First-principles data

K2NaVF6 (R-3m)
functional: r2SCAN+U
average volume per atom: 14.3 Å³/atom

pyrite-type CdSe2 (Pa-3)
functional: r2SCAN+rVV10
average volume per atom: 24.4 Å³/atom

quadruple perovskite PrCu3Fe4O12
functional: r2SCAN+U
average volume per atom: 10.2 Å³/atom
measured: volume = 10.15 Å³/atom (300 K, diffraction)

Ag2ZnMnO4 (P2/m)
functional: r2SCAN+U
average volume per atom: 12.0 Å³/atom